Calculated properties

| Compound | Symmetry | Case | Functional | Result | measured |
|---|---|---|---|---|---|
| LiCs2AsO3 | P2_1/m | - | HSE06 hybrid DFT | net magnetic moment μ 0.00 μB per atom | - |
| orthorhombic MgSiN2 | - | - | r2SCAN meta-GGA | theoretical E_gap 4.76 eV | band gap 5.6 eV (wurtzite-type superstructure, orthorhombic, powder, X-ray absorption and emission spectroscopy) |
| PaAu2Sn | Fm-3m | - | DFT (PBEsol) | K_0 131 GPa | - |
| Pb2Zr5Te | Cmcm | - | r²SCAN+rVV10 | net magnetic moment μ 0.00 μB per atom | - |
| Ni2CuO4 | Fd-3m | (111) facet | r2SCAN meta-GGA | WF 4.52 eV | - |
| Cu3Na3SeS2 | Cmcm | - | HSE06 hybrid DFT | theoretical E_gap 1.48 eV | - |
| Al6RhCo | P31m | - | r2SCAN meta-GGA | formation energy per atom -0.52 eV atom⁻¹ | - |
| AgGaGe2AsP3 | P1 | - | r2SCAN meta-GGA | formation energy per atom -0.13 eV atom⁻¹ | - |
| TlMn3AuTe4 | Ima2 | - | r²SCAN+rVV10 | K_0 24 GPa | - |
| V3Sr4C3Cl4F4 | Cmcm | wavelength: 555, thickness: 200 | r2SCAN meta-GGA | lowest plasma energy ħω_p over all polarisations 0.01 eV; intermediate-to-maximum principal plasma frequency ratio 0.99; optical reflectance for 555 nm light 18 %; plasmonic figure of merit −ε′/ε″ at 555 nm 0.00; lightness L* 48; CIE a* -2 | - |
| In3Ag | Pm-3m | (221) facet | DFT (PBEsol) | WF 4.07 eV | - |
| MgGeSe2 | R-3m | (0001) facet | r2SCAN meta-GGA | surface formation energy 0.24 J/m2 | - |
| AgBeAlO3 | P3m1 | - | r2SCAN meta-GGA | volume per atom 9.6 Å³ per atom | - |
| zinc-blende CuI | - | - | r²SCAN+rVV10 | shear modulus 15 GPa; Young's modulus E 42 GPa | - |
| Ta3Te4 | P63/m | - | rev-vdW-DF2 | net magnetic moment μ 0.00 μB per atom | - |
| W3Fe2O8 | Cc | element: Fe | PBEsol+U+V (U and V by linear response) | largest magnetic moment on any atom calculated with PBEsol+U+V 3.42 Bohr magnetons | - |